{"compound": "AlAuPt10P2", "space_group": "Pmmm, No. 47", "system": "ε_biax = +2.25% in the (001) plane, all other strains zero", "method": "PBE", "remark": "doubtful", "near-Fermi-level density of states (DOS, window half-width ≈ 0.4 eV) [states/eV per atom]": 0.474}
{"compound": "SnGe2O6", "space_group": "C222, No. 21", "system": "pressurized to 5 GPa", "method": "mBJ", "remark": "doubtful", "hole effective mass (harmonic mean over directions) [mₑ]": 4.591}
{"compound": "HfO2", "space_group": "P42/nmc", "system": "-3% biaxial strain in the (001) plane", "method": "PBE", "strain energy [meV atom⁻¹]": 38.68, "⟨σ∥⟩ (tension positive) [GPa]": -18.77}
{"compound": "HfSeS", "space_group": "P-3m1, No. 164", "system": "(0001) in-plane biaxial strain of +1.5%", "method": "PBEsol0", "computed Eg (direct) [eV]": 2.466}
{"compound": "potassium wolframate", "space_group": "C2/m, No. 12", "system": "(001) in-plane biaxial strain of -0.8%", "measured": "unstrained K2WO4 (C2/m): highest zone-centre phonon = 927 cm⁻¹ (powder, Raman spectroscopy)", "method": "PBEsol", "remark": "without LO-TO splitting", "highest-frequency Γ mode without LO–TO splitting [cm⁻¹]": 926}
{"compound": "ZnMgSe2", "space_group": "P3m1, No. 156", "method": "MACE-MPA-0 (machine-learned potential)", "lowest q = 0 optical phonon frequency ν_opt (minus sign if imaginary) [cm⁻¹]": 27.60}
{"compound": "AlInO3", "space_group": "P6_3/mmc, No. 194", "system": "-0.5% uniaxial deformation along [0001]", "method": "PBEsol", "lowest q = 0 optical phonon frequency ν_opt (minus sign if imaginary) [cm⁻¹]": 91.62, "mean electronic dielectric constant ε∞": 3.948, "directionally averaged long-wavelength refractive index": 1.987, "double refraction (ne − no)": -0.053}
{"compound": "gallium monoselenide", "system": "nanosheet", "method": "PBE+D3(BJ)", "hole effective mass (harmonic mean over directions) [mₑ]": 2.914}